Simulation summary

Calculations on ordered Hf₀.₅Zr₀.₅O₂ (space group Pc) (-1.6% biaxial strain in the (001) plane) with PBE yield a volume of 11.2 Å³/atom. With PBEsol, we obtain for ordered Ge₀.₄₃₇₅Si₀.₅₆₂₅ (space group Pm) (+2.4% biaxial strain in the (010) plane, other dimensions held) (remark: doubtful) an energy relative to the unstrained cell of 15.24 meV/atom. Calculations on PbGe (space group F4̄3m) with r2SCAN+SOC yield a density of states within about 0.2 eV of the Fermi level of 0.117 states/eV per atom. With PBE, we obtain for CsLiSnN₂ (space group P4̄m2) a computed band gap of 0.56 eV. With PBEsol, we obtain for InAlAsP (space group Pmm2) (-2% uniaxial strain along [100]) a volume of 24.2 Å³/atom. With PBE+D3, we obtain for Ba3CaMg2B3O9F3 (space group R3) a volume of 14.5 Å³/atom. Calculations on WMo₂ (space group C2/m) (+2% biaxial strain in the (001) plane) with EAM (force field) yield an energy relative to the unstrained cell of 18.37 meV/atom and a mean in-plane stress, positive in tension of 8.993 GPa. With PET-OMat-S (machine-learned potential), we obtain for CdZnSSe (space group P3m1) (+1% biaxial strain in the (0001) plane) a volume of 25.2 Å³/atom. Measurements on unstrained LaSb (Fm-3m) find a volume of 34.35 Å³/atom (diffraction). With PBE, we obtain for NaCl-type LaSb (-1% biaxial strain in the (001) plane) a volume of 34.4 Å³/atom. Calculations on Ga2AlP2As (space group P3m1) (at 4 GPa) with PBEsol (remark: without LO-TO splitting) yield a top optical phonon of 459 cm-1. Measurements on Mg0.5Zn0.5O (alloy, P63mc) find a band gap of 4.5 eV (film). With PBE, we obtain for ordered Mg₀.₅Zn₀.₅O (space group Pmm2) a computed smallest direct gap of 2.308 eV. In experiments on MgS (Fm-3m), the volume is 17.61 Å³/atom (diffraction). Calculations on rock-salt MgS (space group Fm-3m) with LDA yield a volume of 17.3 Å³/atom. Calculations on cubic AlV₂O₄ (started as Fd-3m) with r²SCAN yield a computed band gap of 0.00 eV. Calculations on Sr₂LaRuO₆ (space group R3̄) (+1.5% biaxial strain in the (11-20) plane) with vdW-DF yield a largest spin moment on one atom of 1.946 μB. Calculations on AuAg₂CuIn₁₂ (space group Pmm2) (+1.6% biaxial strain in the (100) plane) with r²SCAN yield a lattice constant a of 4.613 Å, a lattice constant b of 6.069 Å, a lattice constant c of 14.22 Å, a density of 7.732 g/cm³, a mean distance to the nearest neighbour of 2.791 Å and a shortest distance from Au to its first shell of neighbours of 2.798 Å. With PBE, we obtain for ordered Mg₀.₇₅Zn₀.₂₅O (space group Pm3̄m) (+0.5% uniaxial strain along [110]) an energy relative to the unstrained cell of 0.158 meV/atom and a uniaxial stress, positive in tension of 1.303 GPa. Calculations on KBiTi₂O₆ (space group Pmm2) with r²SCAN (remark: doubtful) yield a mean electron mass of 1.86 m_e. Calculations on Hg₃SSeTe (space group Imm2) with PET-OMat-S (machine-learned potential) yield an energy of formation of -0.14 eV/atom. With HSE06@PBE, we obtain for CdZnP₂S₆ (space group C2) (+2% biaxial strain in the (001) plane, other dimensions held) a computed band gap of 2.80 eV. Experiment gives HfN (Fm-3m) a shear modulus of 202 GPa (cubic), a Young's modulus of 420 GPa (ceramic, 298 K, stoichiometric, porosity unknown), a C11 of 679 GPa (rock salt) and a C12 of 119 GPa (rock salt). Calculations on B1 HfN with rSCAN yield a density of states within about 0.2 eV of the Fermi level of 0.293 states/eV per atom, a mean Fermi velocity of 11.22 10⁵ m/s, a shear modulus (Hill average) of 172.6 GPa, a Young's modulus (Hill average) of 433.0 GPa, an elastic constant C11 of 638.1 GPa and an elastic constant C12 of 121.5 GPa. Calculations on TiSiO₄ (space group Cmmm) (+0.5% biaxial strain in the (001) plane) with PBE yield a hole mass (harmonic mean over directions) of 2.015 m_e, an energy relative to the unstrained cell of 0.578 meV/atom and a mean in-plane stress, positive in tension of 1.964 GPa. Calculations on Pb₃SnTi₂O₉ (space group Pmm2) (+3.6% biaxial strain in the (010) plane) with PBE yield a longest distance from Pb to its first shell of neighbours of 2.980 Å and a strain normal to the (010) plane of -2.531 %. With PBE, we obtain for InSc₄AlSb₆ (space group Cm) a mean distance from the Sc site to its 4 nearest neighbours of 2.861 Å. Calculations on CsCl-type TaMo (+5.4% shear strain between [001] and [110]) with EAM (force field) yield an energy relative to the unstrained cell of 15.21 meV/atom and a shear stress of 5.437 GPa.